First-principles data

* LiInCl<sub>2</sub> (space group R-3m), at 9 GPa: r2SCAN meta-GGA unit-cell edge length a 3.431 Å, lattice parameter c 21.61 Å, calculated density 4.358 g/cm^3, mean nearest-neighbour distance 2.549 Å, average of the 6 shortest interatomic distances from the In site 2.992 Å
* ordered ZnS<sub>0.5</sub>Se<sub>0.5</sub> (space group P-4m2): PBE+D3(BJ) energy per atom referenced to the P63mc structure -5.14 meV/atom
* GaBP2 (space group P-4m2): DFT-LDA lowest Γ-point phonon frequency excluding acoustic modes (imaginary reported as negative) 167.6 cm^-1
* ScGaAlInO<sub>6</sub> (space group R3), +1.5% uniaxial strain along [0001]: SevenNet-0+D3(BJ) (machine-learned potential) (remark: without LO-TO splitting) highest Γ-point phonon frequency 653 cm^-1
* Ga4PAs3 (space group Cm): r2SCAN meta-GGA electron effective mass 0.14 m_e [observed: GaP0.25As0.75 (alloy, F-43m): electron mass = 0.15 m_e (5.7e+18 carriers per cm³, 300 K, n-type, reflectivity and Faraday rotation)]
* Sr2ZrMnO6 (space group P4/mmm): DFT (PBE) (remark: not the ground state) net magnetization 0.30 μB/atom
* RuNi<sub>3</sub>GeSi<sub>3</sub> (space group R3): MACE-MPA-0 (machine-learned potential) volume 12.1 Å3/atom
* ordered Hf<sub>0.5</sub>Ti<sub>0.5</sub>O<sub>2</sub> (space group R-3m): DFT (PBE) calculated minimum vertical band gap 1.782 eV
* rocksalt titanium nitride, +3% biaxial strain in the (110) plane, other dimensions held: GFN1-xTB (tight binding) ΔE vs. the undeformed cell 27.96 meV/atom, average of the two in-plane principal stresses (tension taken as positive) 14.02 GPa
* L12 Fe<sub>3</sub>Ge: DFT (PBEsol) volume 11.5 Å3/atom [observed: Fe3Ge (P63/mmc): volume = 12.21 Å³/atom (diffraction)]
* TiGeO<sub>4</sub> (space group Cmmm): r2SCAN meta-GGA E<sub>form</sub> -2.56 eV per atom
* ZrSeTe (space group R3m): optB88-vdW volume 28.9 Å3/atom
* Li2Ni2CS (space group P4mm): DFT (PBEsol) calculated density 4.005 g/cm^3, mean nearest-neighbour distance 2.130 Å, unit-cell edge length a 3.474 Å, lattice parameter c 6.023 Å, average of the 4 shortest interatomic distances from the Ni site 2.162 Å
* In<sub>2</sub>AlP<sub>3</sub> (space group P3m1): DFT (PBEsol) v<sub>t</sub> (polycrystal) 2.961 km/s, elastic Debye temperature θ<sub>D</sub> 342.4 K
* Cu<sub>3</sub>CoNi<sub>2</sub>P<sub>3</sub> (space group Amm2), -1.5% biaxial strain in the (010) plane: PBE+rVV10L (remark: doubtful: it includes the strain energy of another functional's geometry) ΔE vs. the undeformed cell 2.105 meV/atom
* ordered Hg<sub>0.5</sub>Mg<sub>0.5</sub>Se (space group P6<sub>3</sub>mc): PBE0 calculated bandgap 1.80 eV